Ga2SbS4 (I4/m), +0.8% biaxial strain in the (001) plane
functional: r²SCAN
remark: doubtful: a missing or small moment may come from starting with too little spin, or none
N(E) within ~0.2 eV of EF: 0.667 states/eV per atom

rock-salt titanium(III) nitride, +1.2% biaxial strain in the (111) plane
functional: GGA-PBEsol
N(E) within ~0.2 eV of EF: 0.412 states/eV per atom
⟨vF⟩: 7.130 10⁵ m/s
direction-averaged ωp: 7.804 eV
free-carrier plasma energy in the ab plane: 7.748 eV
Drude plasma energy ħω_p along the c axis: 7.916 eV
⟨ρλ⟩ (orientational average): 6.013 10⁻¹⁶ Ω m²
experiment: unstrained TiN (Fm-3m): plasma energy 7 eV

ZrMn3CoCu (R3m)
functional: AM05
net magnetic moment μ: 0.2 μB per atom

InAl₂ (I4/mmm)
functional: r2SCAN+SOC
N(E) within ~0.2 eV of EF: 0.418 states/eV per atom

CaZrSiGeO₇ (P1)
functional: GGA-PBEsol
formation energy: -2.8 eV atom⁻¹

lithium chloride (LiCl) (P6₃/mmc)
functional: HISS
volume: 19 Å^3/atom
experiment: LiCl (Fm-3m): volume 17.00 Å³/atom (diffraction)

ScNb₂Ru₃ (P4/mmm)
functional: GGA-PBEsol
remark: without LO-TO splitting
highest Γ-point phonon frequency: 278 cm^-1

Hg7S2Se2Te3 (R3m)
functional: PET-OMat-S+D3(BJ) (machine-learned potential)
c44: 10.84 GPa
Hill-averaged Poisson ratio: 0.370
longitudinal acoustic velocity (polycrystalline average): 2.806 km s⁻¹
polycrystalline transverse sound velocity: 1.273 km s⁻¹
elastic Debye temperature θD: 136.2 K

TiAgCuSn (F-43m)
functional: vdW-DF2
volume: 19 Å^3/atom

iron disilicide (FeSi₂) (Fm3̄m), +1% biaxial strain in the (111) plane, other dimensions held
functional: HSEsol
remark: without LO-TO splitting
highest Γ-point phonon frequency: 323 cm^-1

NaAg₂AlF₆ (Fm3̄m)
functional: MS0
calculated direct band gap: 2.910 eV

Hf2ZrSSe5 (Cm)
functional: optB88-vdW
formation energy: -1.5 eV atom⁻¹

Ga₂Al₄N₃As₃ (Pmm2)
functional: GGA-PBEsol
polycrystalline transverse sound velocity: 3.508 km s⁻¹
elastic Debye temperature θD: 465.8 K

LiLaTe2 (R-3m)
functional: PBE0-1/3
calculated energy gap: 2.6 eV

Mg₃Zn₂Se₅ (I4̄m2)
functional: r²SCAN
formation energy: -1.2 eV atom⁻¹

GaAlN2 (R-3m), +2.25% uniaxial strain along [0001], other dimensions held
functional: DFT-LDA
E_strain: 8.398 meV atom⁻¹
uniaxial stress (+ tensile, − compressive): 13.53 GPa